Crystal  Space group  System  Theory  Remark  Result  lab value
trigonal Nb4MoSi3C8  P3m1, trigonal  (0001)-plane biaxial strain: +0.8%  DFT-r2SCAN  -  total energy per atom referenced to zero strain 1.737 meV per atom; mean in-plane stress (negative in compression) 2.939 GPa  -
rhombohedral Pb3Si4C2Ge5  R3m, rhombohedral  at the lattice parameters of Sn3Si4C2Ge5  rSCAN  -  N(E) within ~0.4 eV of EF 0.167 states/eV per atom  -
rhombohedral CrGaB2O6  R-3, rhombohedral  up-up-down magnetic order  PBEsol+SOC  -  magnetic moment per atom 0.10 μ_B/atom  -
orthorhombic PbSnS2  Amm2, orthorhombic  (001) plane strained biaxially by +2%, remaining dimensions unchanged  DFT-r2SCAN  doubtful: the k-points may have missed a band edge, or a crossing of bands  calculated band gap 1.11 eV  unstrained PbSnS2 (Pnma): optical gap 1.05 eV
tetragonal Li2MgSnSe4  I-4, tetragonal  -  DFT-HSE06  -  cell volume per atom 25.8 Å³ per atom  -
rhombohedral CsSbTe2  R3m, rhombohedral  -  DFT-r2SCAN  -  calculated band gap 0.90 eV  -
tetragonal K2NiH4  I4/mmm, tetragonal  -  DD-PBE0  -  calculated direct gap Eg,dir 4.719 eV  -
orthorhombic Ga7P3As3Sb  Imm2, orthorhombic  -  DFT-r2SCAN  -  E_form -0.42 eV/atom  -
rhombohedral Li3NbSeTe3  R3m, rhombohedral  -  DFT-HSE06  -  cell volume per atom 35.0 Å³ per atom  -
monoclinic AgAuPbO2  C2/c, monoclinic  -  DFT (LDA)  doubtful: it relaxed to a cell whose proportions differ from the given one's by over 8%  cell volume per atom 16.2 Å³ per atom  -
hexagonal W3GaC2  P63/mmc, hexagonal  at a pressure of 16 GPa  OFR2  -  N(E) within ~0.4 eV of EF 0.589 states/eV per atom  -
Sr2HgPAs  Cmc21  -  DFT-r2SCAN  -  Hill shear modulus 27.67 GPa; Young's modulus (Voigt–Reuss–Hill average) 69.21 GPa; Poisson's ratio from the Hill-averaged bulk and shear moduli 0.251; polycrystalline P-wave velocity 3.818 km s⁻¹; transverse elastic wave velocity in the polycrystal 2.202 km s⁻¹  -
orthorhombic Hf2ZnAl  Pmmm, orthorhombic  -  DFT-PBEsol  -  E_form -0.27 eV/atom  -
rhombohedral NiPbF6  R-3, rhombohedral  -  DFT-PBEsol  -  cell volume per atom 13.5 Å³ per atom  volume 13.71 Å³/atom (diffraction)
monoclinic Nb2Mo2Cr6CoNi  P2/m, monoclinic  -  SCAN+rVV10  -  N(E) within ~0.4 eV of EF 1.126 states/eV per atom  -
Ba3SrGe2O6  P-3m1  +2% biaxial strain in the (10-10) plane  B1WC  -  calculated direct gap Eg,dir 3.057 eV  -
PF3  Ama2  at 2 GPa  rev-vdW-DF2  -  cell volume per atom 14.5 Å³ per atom  -
triclinic Pb4BiSbBr2  P-1, triclinic  -  DFT-PBEsol  -  N(E) within ~0.4 eV of EF 0.277 states/eV per atom; energy relative to the P2/m ordering 54.13 meV per atom  -
Y5ScGa2O2  Amm2  +3% shear strain between [010] and [100]  PET-OMAD-S (machine-learned potential)  -  total energy per atom referenced to zero strain 2.867 meV per atom; σ_shear 1.564 GPa  -
hexagonal Ni6CuGe  P-6m2, hexagonal  uniaxially strained by +1% along [1-100]  DFT-r2SCAN  -  N(E) within ~0.2 eV of EF 0.943 states/eV per atom; spin polarization near EF -60.65 %; highest spin moment of any atom 0.431 μB  -
monoclinic In2TiSe3  P21/m, monoclinic  at the lattice parameters of In2ZrSe3  r2SCANh  doubtful  calculated band gap 0.41 eV  -
ScInS2  P63/mmc  +1% biaxial strain in the (10-10) plane  DFT-r2SCAN  -  mh* (harmonic average over directions) 0.308 m0; total energy per atom referenced to zero strain 1.554 meV per atom; mean in-plane stress (negative in compression) 1.089 GPa  -
orthorhombic Sr4SnGeO8  Cmmm, orthorhombic  -  rigid-ion Morse (force field)  -  Hill shear modulus 59.88 GPa; Young's modulus (Voigt–Reuss–Hill average) 154.3 GPa; Poisson's ratio from the Hill-averaged bulk and shear moduli 0.288; polycrystalline P-wave velocity 5.959 km s⁻¹; transverse elastic wave velocity in the polycrystal 3.250 km s⁻¹; Debye temperature (elastic) 447.6 K  -
L12 Ni3Fe  Pm-3m, cubic  (111)-plane biaxial strain: +3%  DFT-PBEsol  -  cell volume per atom 11.1 Å³ per atom  unstrained Ni3Fe (Pm-3m): volume 11.14 Å³/atom (diffraction)